Simulation summary

At the EAM (force field) level, the (100) surface of Fe3Pt2Ni in C2/m (12.8 Å film) shows a surface formation energy of 2.6 J/m².
At the rev-vdW-DF2 level, a (100)-oriented Ga₃Al₂Sb₅ surface in C2 (slab thickness = 19.4 Å) shows an E_vac − E_CBM of 4.3 eV.
At the LDA level, Mg₃CdZnS₃Se₂ in Cm (remark: doubtful: it includes the strain energy of another functional's geometry) shows a mixing energy relative to Cd₄ZnS₃Se₂ and Mg₄ZnS₃Se₂ in the Cm structure of 3.587 meV per atom.
At the HSE06 level, a substitutional Al impurity at the Ni site in MgNi₂P₂ in I4/mmm (1 of 10 replaced) shows a substitution energy E_sub of 1.1 eV.
At the HISS level, a substitutional P impurity at the S site in a sheet of MoSSe (1 of 12 replaced) (remark: doubtful) shows an E_vac − E_CBM of 5.6 eV.
At the MS-PBEl level, a (110)-oriented ZrNb₄Mn₅ surface in P4/mmm (slab thickness = 8.6 Å) shows a calculated energy band gap of 0.0 eV.
At the BEEF-vdW level, a (101)-oriented TiPd₃Zn₂ surface in P4/mmm (slab thickness = 11.0 Å) shows a calculated energy band gap of 0.0 eV.
According to r²SCAN, a neutral In vacancy (site 2 of 5) in In₅GaN₄As₂ in Cm (24-atom supercell) has a mean outward displacement of first-shell atoms from the defect site of 0.053 Å and a largest displacement of a host atom of 1.368 Å.
According to PBEsol, Fe₅Co₃NiPd in Cm has a cell volume per atom of 11 Å^3/atom.
According to PBEsol, AgHgF6 in P-1 has a DOS within ~0.4 eV of E_F of 0.255 states/eV per atom.
According to PBEsol, Ni2H in P-3m1 has a ΔE_f of -0.1 eV per atom. In experiments on NiH0.5 (alloy), the formation enthalpy is -2.2 kJ/mol (298 K, calorimetry).
At the PBEsol level, a substitutional Ti impurity at the Sr site in SrWO₄ in C2/c (1 of 4 replaced) shows a lattice parameter along the a axis of 7.301 Å, a b lattice parameter of 11.53 Å, a unit-cell parameter c of 5.211 Å, an average nearest-neighbor distance at the 8-coordinate dopant site of 2.433 Å and a volumetric strain based on volume per atom of -6.901 %.
At the optPBE-vdW level, neutral H at an interstitial site in La₆Ir₂PtNi in R3 (30-site supercell, all Δμ = 0 relative to the elemental phases) (remark: doubtful: it includes the strain energy of another functional's geometry) shows a formation enthalpy of -0.6 eV.
According to vdW-DF-cx, Sr2RhNi3Sb4 in P-4m2 has a DOS within ~0.4 eV of E_F of 0.643 states/eV per atom.
At the GW (G0W0 from r2SCAN) level, 9R-BaGeO₃ in R3̄m shows a calculated energy band gap of 4.1 eV.
At the HSE06 level, a neutral Se vacancy (site 1 of 4) in a sheet of Mo₃S₂Se₄ (27-atom supercell) shows a calculated width of the largest electronic gap close to E_F of 1.577 eV and a calculated ε(lowest unoccupied) − ε(highest occupied) of 1.577 eV.
According to MS1, TaV3Fe4P4 in Pm has a DOS within ~0.4 eV of E_F of 0.515 states/eV per atom.
At the BEEF-vdW level, Hf₄VN₄ in I4/m shows a DOS within ~0.2 eV of E_F of 0.382 states/eV per atom.
At the r²SCAN level, Mo2OsTe4 in P-1 shows a CBM effective mass of 0.75 mₑ.
According to HSE06, a (010)-oriented Ag₂ZnSiS₄ surface in Pmn2₁ (slab thickness = 13.8 Å) has a calculated energy band gap of 2.7 eV. Experiment gives bulk Ag2ZnSiS4 (Pc) an optical gap of 3.28 eV (at an unstated temperature, by diffuse reflectance spectroscopy).
At the M06-SX level, tetradymite-type Sb₂SeTe₂ shows a calculated width of the largest electronic gap close to E_F of 0.326 eV and a calculated ε(lowest unoccupied) − ε(highest occupied) of 0.326 eV. When it is measured, the band gap is 0.34 eV (296 K, optical transmission).
At the PBEsol+SOC level, a substitutional W impurity at the Mg site in LiNbO3-type MgTiO₃ (1 of 8 replaced) shows a net μ_spin per cell of 1.977 Bohr magnetons, a maximum spin magnetic moment on a single atom of 1.199 Bohr magnetons and a largest absolute orbital contribution to an atom's magnetic moment of 0.211 Bohr magnetons.
At the SevenNet-l3i5 (machine-learned potential) level, Mn₂TiS₄ in C2/m shows a shear modulus (VRH average) of 47.38 GPa, a VRH-averaged elastic modulus E of 115.0 GPa, a Poisson's ratio (Hill) of 0.214, a polycrystalline longitudinal sound velocity of 5.467 km s⁻¹, a speed of sound (shear waves, polycrystal) of 3.297 km s⁻¹ and a Debye temperature from elastic constants of 434.7 K.
According to r2SCAN+rVV10, Mg₃Hf₂ZrNi₃ in Amm2 has a cell volume per atom of 17 Å^3/atom.